[rSCAN] fluorite-type lead dioxide: volume = 12.5 Å³ per atom [experiment: PbO2 (P42/mnm): volume = 13.88 Å³/atom (diffraction)]
[OFR2] Ru-Co compound RuCo3 [P-6m2]: volume = 11.2 Å³ per atom
[SevenNet-0 (machine-learned potential)] bilayer nickelate La326, -1.2% biaxial strain in the (001) plane: volume = 13.9 Å³ per atom [experiment: unstrained La3Ni2O6 (I4/mmm): volume = 13.83 Å³/atom (298 K, diffraction)]
[PET-MAD-S 1.6 (machine-learned potential)] ordered Ga0.75Al0.25N [P3m1], +1.6% uniaxial strain along [0001]: volume = 11.2 Å³ per atom
[DFT-PBEsol] Cu-Ag compound Cu7Ag2 [P-31m]: volume = 12.6 Å³ per atom
[DFT-PBEsol] Nb-W-Al compound Nb2WAl12 [Cm]: volume = 16.5 Å³ per atom
[rev-vdW-DF2] SnTe2 [P21/c]: volume = 35.4 Å³ per atom
[MACE-MPA-0+D3(BJ) (machine-learned potential)] CuAg3Zn2Si2S8 [P1], +1% uniaxial strain along [010]: volume = 19.9 Å³ per atom